According to r2SCAN, As₃Ba₄BiInTl₃ (Cm, monoclinic) has a bulk modulus K of 32 GPa.
At the r2SCAN level, iron trigallide (P4₂/mnm, tetragonal) (remark: without LO-TO splitting) shows a highest Γ-point phonon frequency of 346 cm-1. In the lab, it shows a highest zone-centre phonon of 331.8 cm⁻¹ (tetragonal, single crystal, 100 K, polarised micro-Raman).
According to PBEsol, YScCuNi (F-43m) (on the lattice of YScIrNi) has a mean density of states in a window of roughly ±0.2 eV centred on EF of 0.722 states/eV per atom, a mean magnitude of the group velocity on the Fermi surface of 4.590 10⁵ m/s, a maximum local spin moment of 0.000 μ_B, an orientationally averaged unscreened plasma frequency of 5.281 eV and a (ρλ)_avg over directions of 8.748 10⁻¹⁶ Ω m².
According to HSE06, CsYTe₂ (cesium yttrium telluride) (P6₃/mmc, hexagonal) has a calculated smallest direct gap of 2.810 eV.
At the HSE06 level, CsGaInO₄Rb (P2/m, monoclinic) shows a calculated band-gap energy of 3.64 eV.
At the PBEsol level, AlGa₂N₂P (P3m1, trigonal) (remark: without LO-TO splitting) shows a highest Γ-point phonon frequency of 704 cm-1.
According to PBEsol, the La-Y-Ga compound La₂YGa (P4/mmm, tetragonal) has a volume per atom of 27.2 Å³ per atom.
According to r2SCAN, Al₂SeTe₃Zn (P1, triclinic) (uniaxially strained by -2.25% along [001]) has an a-axis lattice constant of 5.976 angstrom, a b-axis lattice constant of 5.964 angstrom, a c of 6.983 angstrom, a mass density of 4.749 g/cm^3, a mean nearest-neighbour distance of 2.515 angstrom and a shortest Te–neighbor distance in the first coordination shell of 2.607 angstrom.